Calculated properties

Compound  Symmetry  System  Method  Volume [Å³/atom]  experimental value
rock-salt HfN  Fm-3m  -  TPSS  11.6  volume 11.53 Å³/atom (diffraction)
PbAg4Sb2  R-3m, rhombohedral  -  PBE  23.6  -
BiF5  I4/m, tetragonal  -  PET-OMat-S+D3(BJ) (machine-learned potential)  15.7  volume 15.26 Å³/atom (diffraction)
K2NaMnF6  I4/mmm, tetragonal  +1.2% (001) biaxial strain  MACE-MPA-0 (machine-learned potential)  15.7  -
Li2PtGa  F-43m, cubic  -  PBEsol  13.6  volume 13.97 Å³/atom (diffraction)
TiSiO4  I-4, tetragonal  -  PBEsol  20.6  -
Ga5Al2P2As5  R3m, rhombohedral  uniaxially strained by -1.5% along [1-100]  PBE  22.7  -
HfTa3Al2C2  P3m1  -  r2SCAN  14.7  -
Sc2PCl3  P4/mmm, tetragonal  -  revPBE  23.6  -
HfTiSi4  Amm2  -0.75% uniaxial strain along [100]  PET-OMAD-S (machine-learned potential)  14.9  -
Ag3As  P6_3cm, hexagonal  +1.5% (0001) biaxial strain  PET-OMAD-S (machine-learned potential)  18.0  -
PdSe2  Pa-3, cubic  uniaxially strained by -3% along [111]  PBEsol  19.3  unstrained PdSe2 (Pbca): volume 21.20 Å³/atom (diffraction)